DFT results

[PBE+U] As3Co5Eu (Cmcm, no. 63): volume per atom = 15 A^3/atom
[PBE+D3(BJ)] Cl6PbSi (P312, no. 149): volume per atom = 30 A^3/atom
[GGA-PBEsol] BaC2Cl2N2S2Sn (Pm, no. 6), under biaxial strain of -1.6% in the (001) plane: volume per atom = 21 A^3/atom
[WC] LaO3Sc (P3m1, no. 156): volume per atom = 14 A^3/atom; vs experiment: LaO3Sc (Pnma): volume 13.31 Å³/atom (diffraction)
[GGA-PBEsol] AlO3Sc (R3c, no. 161): volume per atom = 10 A^3/atom; vs experiment: AlO3Sc (Pnma): volume 9.30 Å³/atom (293 K, diffraction)
[GGA-PBEsol] K2O6TaV (Amm2, no. 38): volume per atom = 12 A^3/atom
[MACE-MPA-0 (machine-learned potential)] La2FeAlO6 (I4/m), +3% biaxial strain in the (110) plane: volume per atom = 12 A^3/atom
[Stillinger-Weber (force field)] Hg3S8Zn5 (P3m1, no. 156), under biaxial strain of +3% in the (0001) plane: volume per atom = 22 A^3/atom
[r²SCAN] fcc Ir (Fm-3m, no. 225): volume per atom = 14 A^3/atom; vs experiment: volume 14.15 Å³/atom (diffraction)
[PET-OMAD-S (machine-learned potential)] HfTiSi4N8 (Pm): volume per atom = 12 A^3/atom
[r²SCAN] In5PAs4 (Cm): volume per atom = 28 A^3/atom
[revPBE] Au3RbSe2 (P-3m1, no. 164), under biaxial strain of +1.2% in the (0001) plane: volume per atom = 33 A^3/atom; vs experiment: unstrained Au3RbSe2 (P-3m1): volume 28.17 Å³/atom (diffraction)